Simulation summary

monoclinic CoNi3Si4 (#6), +3% uniaxial strain parallel to [010] by DFT (PBEsol) => electronic DOS in a window of about ±0.2 eV centered on the Fermi energy 0.295 states/eV per atom
orthorhombic Y3Sc3FeSb2 (#38), +2% uniaxial strain parallel to [010] by BLYP => electronic DOS in a window of about ±0.2 eV centered on the Fermi energy 1.132 states/eV per atom
CaCu5-type LaCo5 (P6/mmm), -1% biaxial strain in the (0001) plane by DFT-LDA => electronic DOS in a window of about ±0.2 eV centered on the Fermi energy 1.727 states/eV per atom, DOS spin polarization near EF -76.13 %, largest atomic spin magnetic moment 1.428 μB; vs observed: unstrained LaCo5 (P6/mmm): ordered moment 1.6 μB (for Co, 293 K, time-of-flight neutron powder diffraction)
TaWMoSi6 (Cm), +3% shear strain between [100] and [010] by r2SCAN meta-GGA => electronic DOS in a window of about ±0.2 eV centered on the Fermi energy 0.240 states/eV per atom